Computed values

r2SCAN meta-GGA gives RbLuF4 [P4/mmm] a volume of 15.8 Å³/atom.
r2SCAN meta-GGA gives Ag2Ba3O6 [I4/mmm] a density of 6.51 g/cm³, an energy above competing phases of 94 meV/atom, a cohesive energy of 4.28 eV/atom and a states at Fermi level of 0.23 per eV per atom.
r2SCAN+rVV10 gives BaInO2Cl [P4mm] a calculated least direct gap of 2.05 eV.
r2SCAN meta-GGA gives U2Hf [P6/mmm] (remark: the magnetic order is undecided) a largest atomic moment of 0.93 μB and a size of the spin polarisation at Fermi level of 9 %.
Experimentally, BiTaO4 (Pnna) has a volume of 13.72 Å³/atom (diffraction). r2SCAN meta-GGA gives BiTaO4 [C2/c] a volume of 13.9 Å³/atom.
HSE06 hybrid DFT gives Y2Mg6S9 [P-31m] a net moment of 0.00 μB/atom.
r2SCAN meta-GGA predicts that NiBe3 [P4/mmm] has a volume of 8.4 Å³/atom.
DFT (PBE) predicts that CaO2H2 [P6_3mc] has a net moment of 0.00 μB/atom.